r2SCAN predicts that tetragonal InGaTe [I4<sub>1</sub>md, No. 109] has an incompressibility of 36 GPa. r2SCAN gives SrPd2Al [Pnma] an incompressibility of 76 GPa. r2SCAN predicts that rhombohedral Zr<sub>2</sub>Al<sub>4</sub>C<sub>5</sub> [R-3m, No. 166] has an incompressibility of 193 GPa. r²SCAN+rVV10 gives monoclinic scandium oxyfluoride [P2<sub>1</sub>/c, No. 14] an incompressibility of 158 GPa. r2SCAN predicts that tetragonal Ta<sub>2</sub>Mo<sub>3</sub> [I4/mmm, No. 139] has an incompressibility of 248 GPa. r²SCAN+rVV10 predicts that rhombohedral carbonyl sulfide [R3m, No. 160] has an incompressibility of 8 GPa. r²SCAN+U+rVV10 predicts that orthorhombic LaNiB<sub>3</sub>O<sub>7</sub> [Cmme, No. 67] has an incompressibility of 212 GPa. r2SCAN gives SmIr3P [I4mm] an incompressibility of 221 GPa. r2SCAN gives cubic La<sub>3</sub>ScO<sub>6</sub> [Ia-3, No. 206] an incompressibility of 124 GPa. r²SCAN+rVV10 predicts that rhombohedral K<sub>2</sub>Pt<sub>3</sub>SnSe<sub>6</sub> [R-3m, No. 166] has an incompressibility of 32 GPa. r2SCAN predicts that tetragonal Na<sub>2</sub>Ti<sub>2</sub>As<sub>2</sub>O [I4/mmm, No. 139] has an incompressibility of 67 GPa. r2SCAN predicts that monoclinic CaCoGe<sub>2</sub>O<sub>6</sub> [C2/c, No. 15] has an incompressibility of 110 GPa. r2SCAN gives monoclinic W<sub>15</sub>IrB<sub>16</sub> [C2, No. 5] an incompressibility of 351 GPa. r2SCAN predicts that monoclinic Li<sub>3</sub>RuO<sub>4</sub> [P2/c, No. 13] has an incompressibility of 100 GPa. r²SCAN+rVV10 predicts that orthorhombic Bi<sub>2</sub>MgO<sub>5</sub> [Pbca, No. 61] has an incompressibility of 96 GPa. r2SCAN gives orthorhombic MgAg<sub>5</sub>Hg<sub>2</sub> [Pbam, No. 55] an incompressibility of 87 GPa. r²SCAN+U gives trigonal Li<sub>2</sub>BaMnV<sub>2</sub>O<sub>8</sub> [P-3, No. 147] an incompressibility of 84 GPa. r2SCAN gives trigonal TbAl<sub>2</sub>Si<sub>2</sub> [P-3m1, No. 164] an incompressibility of 84 GPa. r2SCAN predicts that tetragonal ordered Sn<sub>0.75</sub>Ge<sub>0.25</sub> [P-4m2, No. 115] has an incompressibility of 48 GPa. r2SCAN predicts that orthorhombic CaFe<sub>2</sub>B<sub>6</sub> [Immm, No. 71] has an incompressibility of 203 GPa. r2SCAN gives tetragonal lead metastannate [I4/m, No. 87] an incompressibility of 47 GPa. r2SCAN predicts that cubic Ta<sub>2</sub>MnOs [Fm-3m, No. 225] has an incompressibility of 254 GPa. r2SCAN gives cubic Ca<sub>4</sub>RhZn [F-43m, No. 216] an incompressibility of 33 GPa. r2SCAN predicts that monoclinic Pd<sub>2</sub>Cu<sub>5</sub> [C2/c, No. 15] has an incompressibility of 168 GPa. r²SCAN+rVV10 gives CrRh7Se36Cl24 [P1] an incompressibility of 17 GPa. r2SCAN predicts that cubic beryllium telluride [F-43m, No. 216] has an incompressibility of 59 GPa. Experiment gives it a bulk modulus of 66.8 GPa. r2SCAN gives Cs3IO5 [P4/nmm] an incompressibility of 29 GPa. r2SCAN gives pyrite-type copper disulfide an incompressibility of 87 GPa. Measurements on it find a bulk modulus of 99 GPa (powder, synchrotron X-ray diffraction in a diamond anvil cell to 29.6 GPa). r2SCAN predicts that orthorhombic UFe₂SiC [Cmcm, No. 63] has an incompressibility of 143 GPa. r²SCAN+rVV10 gives rhombohedral BaGe<sub>7</sub>P<sub>12</sub> [R-3, No. 148] an incompressibility of 52 GPa. r2SCAN gives LaNiO2 [P4/mmm] an incompressibility of 160 GPa. r²SCAN+rVV10 gives tetragonal NbO(AsO<sub>4</sub>) [P4/n, No. 85] an incompressibility of 67 GPa.